A (100) slab of Zr2CO [Fd-3m] (slab: large) was studied in RPBE, where its *OH adsorption energy ΔE from RPBE equals -1.60 eV.
Within DFT-r2SCAN, trirutile-type Al2TeO6 is found to have a density of 5.32 g/cc and a cohesive energy (E_coh) of 5.32 eV atom⁻¹.
orthorhombic CaHfO3 was studied in DFT-r2SCAN, where its V/N equals 12.7 Å³/atom.
Mg5Ta4O15 [P3] was studied in DFT-r2SCAN, where its high-frequency dielectric constant ε_∞ (r2SCAN) equals 4.19.
A (010) slab of Mg12Sb6ON17 [P1] was studied in DFT-r2SCAN, where its surface energy per unit area equals 1.38 J m⁻².
Within DFT-r2SCAN, monoclinic Gd2O3 [C2/m] is found to have an E_form of -3.70 eV atom⁻¹. As measured, it has a formation enthalpy of -433.9 kcal/mol (B form, 298 K).
Within DFT-r2SCAN, alpha-ThC2 [C2/c] is found to have a net spin moment of 0.00 μB per atom.
Within DFT-r2SCAN, NaLiRh5CuAu4In20 [Cm] is found to have an E_form of -0.36 eV atom⁻¹.
NaLa3SiSe3 [I4132] was studied in DFT-r2SCAN, where its net spin moment equals 0.00 μB per atom.
Bi2Mg16Cd7Te23 [P1] was studied in HSEsol, where its E_form equals -0.78 eV atom⁻¹.
Within DFT-r2SCAN, Ta36InSi17C18 [R3m] is found to have a V/N of 13.8 Å³/atom.
Fe2MnGe [Cmcm] was studied in DFT-r2SCAN, where its net spin moment equals 2.08 μB per atom. Experimentally, Fe2MnGe (alloy, P63/mmc) has a saturation moment per atom of 1.275 μB (10 K, SQUID magnetometry up to 5 T).
tau-boride Ti3Co20B6 was studied in DFT-r2SCAN (remark: the magnetic order is undecided), where its net spin moment equals 0.81 μB per atom. In experiments on Ti3Co20B6 (phase not stated), the saturation moment per atom is 0.469 μB (4.2 K, at 1.8 T).
A (112) slab of Sr5Ge3 [I4/mcm] was studied in DFT-r2SCAN (remark: on (112), C next to Sr, H to Ge and Sr), where its activation barrier E_a for dissociative adsorption of CH4(g) calculated with the r2SCAN functional equals 0.72 eV, its r2SCAN activation energy for dissociation of adsorbed CH4 equals 0.88 eV, its CH4 dissociation TS energy (r2SCAN) equals 0.72 eV and its r2SCAN dissociative adsorption energy of CH4 (adjacent fragments) equals -0.11 eV.
Within r²SCAN+rVV10, Ba2La2Bi3 [R-3m] is found to have a density of 6.19 g/cc, a decomposition energy ΔE_d (compound minus competing phases) of 134 meV atom⁻¹, a cohesive energy (E_coh) of 4.02 eV atom⁻¹ and a density of states at the Fermi level of 0.18 per eV per atom.
Within r²SCAN+D4, LiB20N20 [P-1] (remark: the magnetic order is undecided) is found to have a largest local moment of 0.04 Bohr magnetons, a magnetic polarization J of 0.03 T and an unsigned degree of spin polarisation at E_F of 87 %.
Within DFT-r2SCAN, Ti4TaC4 [I4/m] (face: (0 0 1)) is found to have an average surface energy of the equilibrium crystal shape of 2.04 J m⁻², a proportion of the equilibrium particle surface occupied by the dominant facet type of 63 %, a Wulff shape flatness of 1.14, an elongation of the equilibrium morphology of 1, a Wulff crystal sphericity of 0.82 and an E_f of a 5 nm nanoparticle of -0.681 eV atom⁻¹.
Within DFT-r2SCAN, Ni9Au2O13 [P2/m] (remark: the magnetic order is undecided) is found to have a largest local moment of 1.56 Bohr magnetons, a magnetic polarization J of 0.03 T, an unsigned degree of spin polarisation at E_F of 16 % and a ferromagnetic stabilization energy relative to the lowest competing magnetic order of -89 meV per magnetic atom.
A (001) slab of Lu2NiGe6 [C2/m] (no spin) was studied in r²SCAN+rVV10, where its workfunction equals 5.04 eV.
BiFeO4 [Pmc21] was studied in r²SCAN+U, where its rigidity modulus equals 42 GPa and its modulus of elasticity equals 104 GPa.
Within r²SCAN+rVV10, Cs2Mg2S3 [C2/m] is found to have an E_form of -1.59 eV atom⁻¹.
Within DFT-r2SCAN, AuIn2 [Fm-3m] is found to have a V/N of 23.6 Å³/atom. As measured, AuIn2 (Fm-3m) has a volume of 22.91 Å³/atom (diffraction).
Within DFT-r2SCAN, NaFe4Ge2 [P42/mnm] is found to have a density of 6.16 g/cc, a decomposition energy ΔE_d (compound minus competing phases) of 168 meV atom⁻¹, a cohesive energy (E_coh) of 3.87 eV atom⁻¹ and a density of states at the Fermi level of 0.47 per eV per atom.
Within DFT-r2SCAN, CuScS2 [P3m1] is found to have a high-frequency dielectric constant ε_∞ (r2SCAN) of 9.34.
Within r²SCAN+U, CuNiP2O7 [C2] is found to have a rigidity modulus of 55 GPa and a modulus of elasticity of 146 GPa.
MgV2Si4O10(OH)F [P-1] was studied in r²SCAN+U, where its bulk modulus B_0 equals 59 GPa.
Within DFT-HSE06, BaHfS3 [Pnma] is found to have a calculated band-gap energy of 2.06 eV.
Ti3MnSb2 [P4/nmm] was studied in DFT-r2SCAN, where its net spin moment equals 0.00 μB per atom.
Within DFT-r2SCAN, IrS2 [P-3m1] is found to have a V/N of 17.6 Å³/atom. In experiments on IrS2 (Pnma), the volume is 16.54 Å³/atom (diffraction).
Ti2Ge [P63/mmc] (species: O2) was studied in DFT-r2SCAN, where its energy released on O2 uptake equals 11.83 eV per molecule and its first-step gravimetric O2 capacity equals 1.4 %.
Within r²SCAN+U, LiCuO2 [P21/c] is found to have a proportion of the equilibrium particle surface occupied by the dominant facet type of 42 % and a Wulff shape flatness of 2.57.
Within DFT-r2SCAN, HfSbN [Cmcm] is found to have a V/N of 21.2 Å³/atom.